Calculated properties

When TlSbO3 [I4_132] is calculated with HSE06, the calculated band gap is 3.05 eV.
We ran HSEsol on Cu4KS3 [P4/mmm] and found that its calculated band gap is 0.00 eV. In the lab, it shows a band gap of 0 eV (metallic, no gap).
We ran HSE06 on YKS2 [P6_3mc] and found that its calculated band gap is 3.43 eV. Experiment gives YKS2 (R-3m) a band gap of 4.01 eV (doped, band edge in photoluminescence excitation).
We ran r2SCAN on PbAg2S2 [P-3m1] and found that its calculated band gap is 0.67 eV.
We ran HSE06 on BiSI [I4_1md] and found that its calculated band gap is 2.47 eV. Experiment gives BiSI (Pnma) an optical gap of 1.58 eV (light polarised E perpendicular to c).
When BaNH [I4mm] is calculated with GW (G₀W₀@HSE06), the calculated band gap is 3.47 eV.
We ran HSE06 on Ra3Nb2O8 [R-3m] and found that its calculated band gap is 5.85 eV.
We ran HSE06 on Bi4Te3Se3 [R-3m] and found that its calculated band gap is 0.66 eV.
When BiCl3 [R-3] is calculated with HSE06, the calculated band gap is 4.07 eV.
We ran r2SCAN on RbLiP2S6 [C2] and found that its calculated band gap is 2.77 eV.
We ran HSE06 on Na5Te3 [I4/m] and found that its calculated band gap is 0.29 eV.
When Mg2ZnBe2Se5 [P1] is calculated with r²SCANh, the calculated band gap is 3.83 eV.
When Ac6PtI10 [P-1] is calculated with HSE06, the calculated band gap is 0.64 eV.
We ran DD-r²SCANH with spin-orbit coupling on Tl3SbS3 [R3m] and found that its calculated band gap is 2.09 eV. Measurements on it find a band gap of 1.78 eV (optical spectroscopy).
We ran HSE06 on ordered Rb0.75Li0.25Sn [P2_1] and found that its calculated band gap is 1.37 eV.
We ran HSE06 on ZnK2SiTe4 [C222] and found that its calculated band gap is 1.12 eV.